compound  symmetry  case  experiment  theory  remark  result
cubic Zn6MnO8  Fm-3m, no. 225  -  -  PET-OMat-S (machine-learned potential)  -  aggregate compressional wave velocity VP 6.088 km s⁻¹; isotropic aggregate VS 3.056 km s⁻¹; ΘD (elastic) 463.0 K
monoclinic WTa3S3Se5  Pm, no. 6  -  -  PET-MAD-S 1.6 (machine-learned potential)  doubtful: it includes the strain energy of another functional's geometry  formation energy -0.96 eV atom⁻¹
rhombohedral Zn2SeTe  R3m, no. 160  -  -  SevenNet-l3i5 (machine-learned potential)  -  atomic volume 26.6 Å3/atom
NbWS4  Cm  -  -  r2SCAN+D3(BJ)  -  formation energy -1.12 eV atom⁻¹
triclinic Hf3Se2S4  P-1, no. 2  -  -  WC  doubtful: it includes the strain energy of another functional's geometry  formation energy -1.64 eV atom⁻¹
WC-type NbN  -  +3% uniaxial strain along [1-100]  -  PET-MAD-S 1.6 (machine-learned potential)  -  lowest zone-centre optic mode frequency (negative when imaginary) 486.9 cm-1
K2TaSbO6  P4/mmm  -  -  PBE0@PBE  -  calculated direct band gap 3.726 eV
pyrite-type PdSe2  -  -  PdSe2 (Pbca): volume = 21.20 Å³/atom (diffraction)  PBEsol  -  atomic volume 19.4 Å3/atom
Er4V4Al7  I4/mmm  -  -  PBE  -  atomic volume 19.6 Å3/atom
orthorhombic Mn2Fe5Co  Amm2, no. 38  -  -  PBEsol  -  calculated electronic band gap 0.00 eV
orthorhombic Li2AgSb  Cmcm, no. 63  +2.4% biaxial strain in the (001) plane  -  HSE06@PBE  -  calculated electronic band gap 0.60 eV
YInNi2O6  R3  -  -  PBEsol  -  net magnetic moment μ 0.09 μB per atom
Sn2ScIn  Fm-3m  -  -  PBE  -  formation energy -0.07 eV atom⁻¹
monoclinic Ta3VO10  Pm, no. 6  +1.5% biaxial strain in the (100) plane, other dimensions held  -  r2SCANh  -  calculated electronic band gap 2.50 eV
HfZrGe2O8  C2/m  +1.5% uniaxial strain along [010]  -  r²SCAN  -  calculated direct band gap 1.863 eV
B2 TiPt  Pm-3m  at 6 GPa  TiPt (Pm-3m) at ambient pressure: volume = 16.26 Å³/atom (diffraction)  PW91+SOC  -  atomic volume 15.6 Å3/atom
murdochite-type Ni6MnO8  Fm-3m  -  volume = 9.60 Å³/atom (diffraction)  PBE+U  -  atomic volume 9.9 Å3/atom
cubic Ba2BiTaO6  -  +0.75% uniaxial strain along [001]  -  PBE  -  harmonic mean of the directional hole effective masses 0.368 m_e; E_strained − E_unstrained 0.537 meV/atom; stress along the uniaxial loading direction (positive for tension) 1.602 GPa
monoclinic YScGa2O6  P21/c, no. 14  -3% biaxial strain in the (001) plane, other dimensions held  -  PBEsol  -  effective mass of electrons 0.40 m_e
rhombohedral MnBi2Te4  R-3m, no. 166  -  -  PBE+D3(BJ)  not the ground state  net magnetic moment μ 0.71 μB per atom
GdYPt2Sb2  R3m  -  -  LAK  doubtful: it includes the strain energy of another functional's geometry  formation energy -1.26 eV atom⁻¹
InGaPAs  P3m1  -1% uniaxial strain along [0001]  -  HSE06@PBE  -  calculated direct band gap 0.777 eV
ZnSiO3  R32  +2% biaxial strain in the (0001) plane, other dimensions held  -  PBE  -  E_strained − E_unstrained 11.16 meV/atom; mean in-plane stress (negative in compression) 9.758 GPa
orthorhombic MnFe2Ru2Ni7  Pmmm, no. 47  -  -  MACE-MPA-0 (machine-learned potential)  -  atomic volume 11.8 Å3/atom